Within DFT-PBEsol, NbW$_{7}$ [Im$\bar{3}$m] is found to have a calculated band gap of 0.00 eV. NaN3 [R-3m] was studied in HSE06@PBE, where its calculated band gap equals 5.29 eV. Within WC, LaRu2Si2 [I4/mmm] is found to have a calculated band gap of 0.00 eV. Experimentally, LaRu2Si2 (I4/mmm) has a band gap of 0 eV (ThCr2Si2 type, a metal, no gap). YAlN$_{2}$ [P3m1] (+3% biaxial strain parallel to (0001)) was studied in PBEsol+SOC, where its calculated band gap equals 1.63 eV. ordered AlP$_{0.5}$Sb$_{0.5}$ [P$\bar{4}$m2] (uniaxial strain ∥ [110]: +2.4%) was studied in GW (G₀W₀@PBE), where its calculated band gap equals 1.14 eV. Within DFT-r2SCAN, InAuPtSn [P3m1] is found to have a calculated band gap of 0.00 eV. Within DFT-HSE06, Al$_{3}$NP$_{2}$ [P3m1] (with the lattice vectors of Ga$_{3}$NP$_{2}$) is found to have a calculated band gap of 0.90 eV. Within WC, KO$_{3}$Br [R3m] (+2.4% biaxial strain parallel to (0001)) is found to have a calculated band gap of 3.76 eV. Within DFT-PBE, LiAg$_{7}$ [Fm$\bar{3}$m] (with the lattice vectors of LiPt$_{7}$) is found to have a calculated band gap of 0.00 eV. Within GW (G₀W₀@PBE), alpha-aluminium trifluoride (+3% biaxial strain parallel to (0001)) is found to have a calculated band gap of 12.28 eV. When unstrained AlF3 (R-3c) is measured, the band gap is 11.0 eV (approximate value). Within DFT-r2SCAN, famatinite-type In$_{0.25}$Ga$_{0.75}$P [I$\bar{4}$2m] is found to have a calculated band gap of 1.78 eV. Within GW (G₀W₀@PBE), cubic strontium dichloride (uniaxial strain ∥ [111]: -4.5%) is found to have a calculated band gap of 7.69 eV. In the lab, unstrained SrCl2 (Fm-3m) shows a band gap of 7.5 eV (Cl K and L2).